Simulation summary

When Pb2Cd5SeTe6 (R3m) is calculated with MACE-MPA-0 (machine-learned potential), the formation energy from the elements is -0.4 eV per atom.
When InBiS2 (indium bismuth sulfide) (R-3m) is calculated with optPBE-vdW, the formation energy from the elements is -0.5 eV per atom.
In experiments on LaFeO3 (Pnma), the formation enthalpy is -2.848 eV/atom (298 K). We ran LAK on lanthanum orthoferrite (P4/mbm) (remark: doubtful: it includes the strain energy of another functional's geometry) and found that its formation energy from the elements is -2.8 eV per atom.
When WCo2Pt intermetallic (P4/mmm) is calculated with SevenNet-0 (machine-learned potential), the formation energy from the elements is -0.2 eV per atom.
We ran r2SCAN+rVV10 on W2MoS4Se2 (P-6m2) and found that its formation energy from the elements is -0.9 eV per atom.
We ran r²SCAN on Sc2Sb2Se3Te3 (Imm2) and found that its formation energy from the elements is -0.7 eV per atom.
When BeAg2GeSe4 (Aem2) is calculated with MACE-MPA-0 (machine-learned potential), the formation energy from the elements is -0.3 eV per atom.
When Sn2CdZnSe4 (I-42m) is calculated with HSE06 (remark: doubtful: it includes the strain energy of another functional's geometry), the formation energy from the elements is -0.4 eV per atom.